* Zn2Al (space group C2/m): N12 density of states within about 0.2 eV of the Fermi level 0.300 states/eV per atom
* AgCd<sub>2</sub>GaSe<sub>4</sub> (space group #121): HSE06 hybrid DFT volume 27.1 Å³ per atom
* Mg5SSe4 (space group R3m): HSE06 hybrid DFT formation energy -1.44 eV per atom
* orthorhombic V<sub>2</sub>O<sub>5</sub> (space group #59): rVV10 volume 12.9 Å³ per atom; vs experiment: volume 12.91 Å³/atom (diffraction)
* ordered GaTe<sub>0.75</sub>Se<sub>0.25</sub> (space group #156), at 3 gigapascals: r2SCAN+D3(BJ) lattice constant a 3.923 Å, lattice constant c 15.96 Å, density 5.783 g/cm³, mean distance to the nearest neighbour 2.487 Å, shortest distance from Te to its first shell of neighbours 2.608 Å, longest distance from Te to its first shell of neighbours 2.611 Å
* CrNi<sub>4</sub> (space group #87): MACE-MPA-0 (machine-learned potential) bulk modulus 204 GPa
* In4P3As (space group P3m1): DFT-LDA electron effective mass 0.03 electron masses
* ordered Al<sub>0.5</sub>Ga<sub>0.5</sub>N (space group #160), +1.6% biaxial strain parallel to (0001): vdW-DF-C09 energy relative to the unstrained cell 7.513 meV/atom, mean in-plane stress, positive in tension 6.622 GPa
* CdZnSSe (space group #187): PET-MAD-S 1.6 (machine-learned potential) formation energy -0.62 eV per atom
* In<sub>4</sub>AlAs<sub>3</sub>Sb<sub>2</sub> (space group #8): PET-OMat-S (machine-learned potential) volume 30.8 Å³ per atom
* Ir2CoNi (space group I-4m2): r2SCAN meta-GGA (remark: doubtful: a missing or small moment may come from starting with too little spin, or none) density of states within about 0.2 eV of the Fermi level 1.140 states/eV per atom, mean Fermi velocity 3.415 10⁵ m/s
* In<sub>2</sub>Ga<sub>3</sub>P<sub>3</sub>Sb<sub>2</sub> (space group #160): MACE-MPA-0 (machine-learned potential) (remark: without LO-TO splitting) highest zone-center phonon 347 cm⁻¹
* Ga3AlSb3N (space group Pmm2): BEEF-vdW formation energy -0.05 eV per atom
* KAlSe2 (space group I4/mcm): DFT (PBEsol) density 3.660 g/cm³, mean distance to the nearest neighbour 2.619 Å, lattice constant a 7.966 Å, lattice constant c 6.406 Å, mean distance from the K site to its 10 nearest neighbours 3.353 Å
* B2 MnPd (space group #221), +2% (110) biaxial strain, out-of-plane dimension fixed: DFT (PBEsol) (remark: not the ground state) density of states within about 0.2 eV of the Fermi level 0.568 states/eV per atom, spin polarisation near the Fermi level -51.74 %, largest spin moment on one atom 4.005 μB, energy relative to the unstrained cell 11.87 meV/atom, mean in-plane stress, positive in tension 6.222 GPa; vs experiment: unstrained MnPd (P4/mmm): ordered moment 4.4 μB (for Mn, neutron diffraction)
* RbBe<sub>2</sub>F<sub>5</sub> (space group #5), shear strain of +1.5% between the [010] and [100] directions: r2SCAN meta-GGA energy relative to the unstrained cell 0.199 meV/atom, shear stress 0.304 GPa